Calculated properties

Within r2SCAN, tetragonal ReRh5Ni2 intermetallic (No. 139) is found to have a density of states N(E) averaged over approximately E_F ± 0.2 eV of 1.027 states/eV per atom, a spin polarization near the Fermi level of -21.49 % and a maximum site-projected spin moment of 0.741 μB.
Hf3Ta3Si4 (Amm2) (+1% uniaxial strain along [100]) was studied in PBEsol, where its mean atomic volume equals 16.6 A^3/atom.
tetragonal Mg4CeNdSi4 (magnesium cerium neodymium silicide) (No. 139) was studied in HISS, where its magnetic moment per atom equals 0.46 Bohr magnetons per atom.
Within vdW-DF-C09, cubic ZrBaO3 (No. 221) is found to have a mean atomic volume of 14.7 A^3/atom. Experiment gives it a volume of 14.73 Å³/atom (diffraction).
Within PBEsol, tetragonal Zr6TiV3Ag2 intermetallic (No. 107) (remark: doubtful) is found to have a mean atomic volume of 18.6 A^3/atom.
tetragonal CoNi12Cu3 intermetallic (No. 123) was studied in r2SCAN, where its elastic modulus C13 equals 175.0 GPa, its elastic modulus C33 equals 281.3 GPa, its elastic modulus C44 equals 138.2 GPa, its maximum site-projected spin moment equals 2.077 μB, its isotropic Poisson ratio (VRH) equals 0.306 and its longitudinal sound velocity v_l (polycrystalline) equals 5.998 km s⁻¹.
Within WC, KU2Te6 (Immm) (+0.75% uniaxial strain along [001]) is found to have a density of states N(E) averaged over approximately E_F ± 0.2 eV of 1.601 states/eV per atom, a spin polarization near the Fermi level of 92.09 % and a maximum site-projected spin moment of 1.934 μB.
rhombohedral NiCdF6 (nickel cadmium fluoride) (No. 148) (uniaxially strained by -1% along [0001]) was studied in r2SCAN (remark: doubtful), where its m_h* (harmonic average over directions) equals 4.288 m0.
TiNbNi2Cu2 (P-3m1) was studied in LDA, where its density of states N(E) averaged over approximately E_F ± 0.2 eV equals 0.977 states/eV per atom.
tetragonal Hf8NiGe3 (hafnium nickel germanide) (No. 89) ([100], [001] shear strain component = +4.5%) was studied in r2SCAN, where its computed band gap E_g equals 0.00 eV.
monoclinic HgCu2GeSeS2Te (No. 8) was studied in HSE06, where its mean atomic volume equals 23.1 A^3/atom.
Within PET-OMAD-S (machine-learned potential), monoclinic Au4Ag2Cd3 intermetallic (No. 12) is found to have a formation energy per atom of -0.10 eV per atom.
Within HSE06, monoclinic Si3CS8 (No. 5) is found to have a mean atomic volume of 24.4 A^3/atom.
Within r2SCAN+rVV10, monoclinic Ta2GaCl6 (tantalum gallium chloride) (No. 12) (under biaxial strain of -1.5% in the (001) plane) is found to have a mean atomic volume of 22.5 A^3/atom.
lonsdaleite (C) (No. 194) was studied in mBJ, where its computed min. direct gap equals 5.971 eV. In experiments on C (diamond, Fd-3m), the smallest direct gap is 7.3 eV (298 K).
Within r2SCAN, PdS (P63/mmc) (+1% biaxial strain in the (0001) plane) is found to have a mean atomic volume of 16.4 A^3/atom. Measurements on unstrained PdS (P42/m) find a volume of 17.07 Å³/atom (diffraction).
O (P42/mnm) was studied in r2SCAN+D4, where its strong-absorption edge at α = 10 × 10⁴ cm⁻¹ equals 7.003 eV, its power reflection coefficient at 589 nm equals 2.185 %, its index of refraction n for 589 nm light equals 1.347, its imaginary part of the refractive index at 589 nm equals 0.000, its index of refraction n for 193 nm light equals 1.628 and its imaginary part of the refractive index at 193 nm equals 0.000. As measured, O2 (solid) has a refractive index of 1.25 (4 K).
rhombohedral In6GaP7 (indium gallium phosphide) (No. 146) was studied in r2SCAN+rVV10, where its mean atomic volume equals 24.6 A^3/atom.
monoclinic Yb3Ag2HgGe3 (ytterbium silver mercury germanide) (No. 8) was studied in r2SCAN, where its energy per atom referenced to the Amm2 atomic arrangement equals 2.867 meV atom⁻¹.
Within rVV10, HgCl2 (Pnma) is found to have a computed band gap E_g of 2.81 eV. Experimentally, HgCl2 (Pnma) has a band gap of 4.4 eV.
monoclinic MoWO5 (molybdenum tungsten oxide) (No. 15) was studied in PBEsol, where its formation energy per atom equals -2.00 eV per atom.
Within r2SCAN, cubic Cs2RbRhO6 (cesium rubidium rhodium oxide) (No. 225) (under biaxial strain of +2% in the (001) plane) (remark: doubtful: the average over energy may be far from the value at the Fermi level itself, and can even change the other way) is found to have a density of states N(E) averaged over approximately E_F ± 0.2 eV of 1.332 states/eV per atom.
Within HSE06, triclinic Mg2SiGeP2As2 (No. 1) (ordered, space group P1, 58% unlike pairs) is found to have a computed band gap E_g of 1.97 eV.
YSc2In2N5 (I4/mmm) was studied in PBEsol, where its Hill shear modulus equals 119.5 GPa, its Hill-averaged Young's modulus equals 294.5 GPa, its elastic modulus C11 equals 357.6 GPa, its elastic modulus C12 equals 81.97 GPa and its elastic modulus C13 equals 112.4 GPa.